DFT results

compound & symmetry & system & theory & remark & result & observed \\
\hline
K2PdF4 & P4/mmm & - & TPSS & doubtful & directionally averaged hole effective mass (harmonic mean) 1.467 m₀ & - \\
HfTa$_{2}$C$_{3}$ & P-3m1, No. 164 & - & DFT-PBE & - & V/N 11.4 Å³ per atom & - \\
β-SiC & - & - & GW (G0W0@PBE) & - & calculated energy band gap 2.15 eV & band gap 2.3 eV \\
shandite-type Ni$_{3}$Sn$_{2}$S$_{2}$ & - & +1.2% [0001] uniaxial strain & DFT-PBEsol & - & V/N 15.9 Å³ per atom & unstrained Ni3Sn2S2 (R-3m): volume 16.19 Å³/atom (diffraction) \\